First-principles data

pyrite-type ruthenium diselenide | HSE06 hybrid DFT | theoretical band gap 1.26 eV; vs observed: band gap 0.9 eV
beta-lithium vanadyl arsenate, neutral vacancy on the oxygen sublattice | r2SCAN+U | change of the net moment by a vacancy 0.00 μB
Sc16RuAl47 in I4/mmm | r2SCAN meta-GGA | density 3.18 g/cm³ | energy above competing phases 13 meV/atom | cohesive energy 4.23 eV/atom | states at Fermi level 0.35 per eV per atom
Sr₂MnCl₆ in P2₁/c, no. 14 | r2SCAN+U+rVV10 | net moment 0.00 μB/atom
YMg₈Cu₄(411) surface in I4/mmm, no. 139 | r2SCAN meta-GGA | surface energy 1.09 J/m2
CaRh3P2 in C2/m | r2SCAN meta-GGA | net moment 0.00 μB/atom
G-phase Mg₆Ni₁₆Si₇ | r2SCAN+rVV10 | bulk modulus 170 GPa
Zn₂SnGeN₄ in Pmn2₁, no. 31 | HSE06 with spin-orbit coupling where it matters, over all directions | mean electron mass 0.18 m_e
corundum-type Mg₄Ta₂O₉ | HSE06 hybrid DFT | net moment 0.00 μB/atom
La₂MgRh₄Ge₃ in P4̄m2, no. 115 | r2SCAN meta-GGA | bulk modulus 127 GPa
TaReSi in P-62m | r2SCAN+rVV10 | bulk modulus 281 GPa
MgMoN₂ in P6₃/mmc, no. 194 | evGW0 | theoretical band gap 1.34 eV
full-Heusler Sr₂AuBi | r2SCAN+rVV10, from the elastic constants | longitudinal sound speed of a polycrystal 3.03 km/s | shear sound speed of a polycrystal 1.73 km/s | Debye temperature from the elastic constants 180 K
YIr₂B₂ in Fddd, no. 70 | r2SCAN meta-GGA | volume 14.6 Å³/atom; vs observed: volume 14.40 Å³/atom (diffraction)
Zr₇In₃N₂ in Cmmm, no. 65, Sn in dilute solid solution | GGA-PBEsol | heat of solution of Sn on In's site -0.86 eV | heat of solution of Sn on In's site at saturation 0.42 eV | change of volume by one atom of Sn on In's site 0.3 Å³
tau-Ti₂Co₂₁B₆(111) surface | RPBE | adsorption energy of H by RPBE -0.36 eV | adsorption energy of CH3 by RPBE 0.72 eV | adsorption energy of H less that of CH3 by RPBE -1.08 eV
α-zinc metaphosphate | r2SCAN+rVV10 | density 3.68 g/cm³ | energy above competing phases -43 meV/atom | cohesive energy 5.14 eV/atom; vs observed: ZnP2O6 (amorphous): density 2.88 g/cm³ (melt-quenched glass)
Co₃Ga₂Ge₂ in R3̄m, no. 166, neutral vacancy on the gallium sublattice, at the Ga-rich extreme | r2SCAN+rVV10 | defect formation energy 1.18 eV
Bi₄Mn₃ScO₁₂ in C2, no. 5 | HSE06 hybrid DFT | volume 12.8 Å³/atom
BaSn₃ in P6₃/mmc, no. 194 | r2SCAN+rVV10 | volume 31.5 Å³/atom; vs observed: volume 30.93 Å³/atom (120 K, diffraction)
Zr4Co3Ni in Im-3m | r2SCAN meta-GGA | energy of formation -0.31 eV/atom
kappa-phase Hf₉Mo₄B | r2SCAN meta-GGA | density 12.41 g/cm³ | energy above competing phases -6 meV/atom | cohesive energy 6.33 eV/atom | states at Fermi level 0.57 per eV per atom
NiPt4 in I4/m | r2SCAN meta-GGA | energy of the cheapest swap of two unlike atoms -0.16 eV
gadolinium ferrite in Pnma, no. 62 | r2SCAN meta-GGA | bulk modulus 190 GPa; vs observed: bulk modulus 182 GPa (GdFeO3-type perovskite, isothermal, from high-pressure compression)